[SevenNet-0 (machine-learned potential)] LaO4Ta (space group Pmn2_1): cell volume per atom = 25 Å³ per atom; vs experiment: LaO4Ta (Cmc21): volume = 13.63 Å³/atom (diffraction)
[PET-OMat-S (machine-learned potential)] MnNi6Pt5 (space group P4/mmm), +2% biaxial strain in the (001) plane: cell volume per atom = 13 Å³ per atom
[PBEsol] Sb2GaAs3 (space group I-4m2): cell volume per atom = 28 Å³ per atom
[PBE] pentlandite Co9S8, +2.25% biaxial strain in the (001) plane: cell volume per atom = 14 Å³ per atom; vs experiment: unstrained Co9S8 (Fm-3m): volume = 14.39 Å³/atom (diffraction)
[MACE-MPA-0 (machine-learned potential)] NbO8TiV2 (space group Cmmm): cell volume per atom = 11 Å³ per atom
[r2SCAN] Mg8S4Se3Te (space group P3m1), +2.25% biaxial strain in the (0001) plane: cell volume per atom = 26 Å³ per atom
[PBE+D3(BJ)] SSb2SeTe (space group R3m): cell volume per atom = 27 Å³ per atom
[vdW-DF-cx] B2 NiAl (space group Pm-3m): cell volume per atom = 12 Å³ per atom; vs experiment: volume = 11.96 Å³/atom (diffraction)